First-principles data

Formula, Symmetry, Case, measured, Functional, Remark, Result
W2GeSi3, Cmmm, -, -, DFT (PBE), doubtful: it includes the strain energy of another functional's geometry, ΔH_f -0.21 eV atom⁻¹
CoFe, -, "(100) film, about 8 Å thick, with Pt for the outermost Fe", -, PBE+rVV10L, doubtful, spin polarisation near the Fermi level -64.86 %
tetragonal NaLi3H8N4, "I-4, No. 82", -, "a = 5.072, c = 11.478 Å (X-ray diffraction)", DFT (PBEsol), -, lattice constant a 4.971 Å; c-axis lattice parameter 11.51 Å
InP(110) slab, -, 4.2 Å thick layer, "electron affinity = 4.38 eV (single crystal, (110) face, photoelectric threshold minus gap)", DFT (PBE), -, conduction band minimum below the vacuum level 3.40 eV
tetragonal BaNi2As2(100) slab, "I4/mmm, No. 139", 12.2 Å thick layer, -, DFT (PBEsol), -, average DOS within approximately ±0.2 eV of the Fermi level 0.666 states/eV per atom
monoclinic AgCu2Al3(110) slab, "P2/m, No. 10", 9.5 Å thick layer, -, DFT (r2SCAN), -, surface energy σ 0.79 J m⁻²
trigonal NaLiSeS, "P3m1, No. 156", -, -, PBE+D3(BJ), -, direction-averaged hole mass m_h (harmonic mean) 1.339 mₑ
orthorhombic Al2InGaTe4, "I222, No. 23", -, -, DFT (PBEsol), doubtful: the cell and its end members may not have kept one structure, excess enthalpy over a mechanical mixture of I-42m In3GaTe4 and I-42m Al3GaTe4 -42.58 meV/atom
orthorhombic TiC2O6, "C222, No. 21", -, -, DFT (PBEsol), -, mass density 2.725 g cm⁻³; average nearest-neighbor distance 1.421 Å; lattice constant a 4.243 Å; unit-cell edge length b 8.979 Å; c-axis lattice parameter 5.371 Å; average distance between C and its 4 nearest neighbours 1.389 Å
rhombohedral MgGePAs(11-20) slab, "R3m, No. 160", 6.0 Å thick layer, -, PET-OMat-S (machine-learned potential), -, surface energy σ 0.40 J m⁻²
stibiocolumbite (SbNbO4), -, "Nb(i)[0] defect, supercell size: 48 atoms", undoped SbNbO4 (Pna21): band gap = 3.12 eV (powder), HSE06@PBE, doubtful, theoretical largest E_g near the Fermi energy 1.091 eV
M'-YTaO4, -, "H(i)[0] defect, supercell size: 24 atoms", -, RPBE, -, maximum spin magnetic moment on a single atom 0.442 μ_B
FeCoSeTe, Pmm2, "sheet, 4 layers", -, rev-vdW-DF2, doubtful, average nearest-neighbor distance 2.334 Å; thickness between the outermost atoms 20.00 Å; average layer-to-layer distance 5.678 Å
orthorhombic SrPb(010) slab, "Cmcm, No. 63", 6.2 Å thick layer, -, DFT (r2SCAN), doubtful: it includes the strain energy of another functional's geometry, surface energy σ 0.36 J m⁻²
rutile MgF2, P42/mnm, "Au substituting for Mg, 1 in 8", undoped MgF2 (P42/mnm): band gap = 12.2 eV, HSE06@PBE, doubtful, theoretical largest E_g near the Fermi energy 2.598 eV
orthorhombic Mg2SnS3(010) slab, "Immm, No. 71", 11.0 Å thick layer, -, optB86b-vdW, -, conduction band minimum below the vacuum level 2.82 eV